DFT results

We ran PBEsol, at 300 K with vibrations on ZrFe4Al (space group F-43m) and found that its vibrationally corrected PBEsol equilibrium volume at 300 K is 12.88 Å³ per atom.
We ran PBEsol, at 300 K with vibrations on CsCl-type FeCo and found that its vibrationally corrected PBEsol equilibrium volume at 300 K is 11.08 Å³ per atom. As measured, it has a volume of 11.66 Å³/atom (diffraction).
We ran PBEsol, at 300 K with vibrations on Zr6Ru7Al16 (space group Fm-3m) and found that its vibrationally corrected PBEsol equilibrium volume at 300 K is 15.99 Å³ per atom.
We ran PBEsol, at 300 K with vibrations on Fe7Co (space group Im-3m) and found that its vibrationally corrected PBEsol equilibrium volume at 300 K is 11.03 Å³ per atom.
We ran PBEsol, at 300 K with vibrations on Y2Al2Sn3 (space group C2/m) and found that its vibrationally corrected PBEsol equilibrium volume at 300 K is 24.40 Å³ per atom.
When alpha-germanium monotelluride (space group R3m) is calculated with PBEsol, at 300 K with vibrations, the vibrationally corrected PBEsol equilibrium volume at 300 K is 26.49 Å³ per atom. Measurements on GeTe (Fm-3m) find a volume of 27.16 Å³/atom (diffraction).
When Sc2Si (space group Pnma) is calculated with PBEsol, at 300 K with vibrations, the vibrationally corrected PBEsol equilibrium volume at 300 K is 19.17 Å³ per atom.
We ran PBEsol, at 300 K with vibrations on UMoC2 (space group Pnma) and found that its vibrationally corrected PBEsol equilibrium volume at 300 K is 12.26 Å³ per atom. Experiment gives it a volume of 12.54 Å³/atom (diffraction).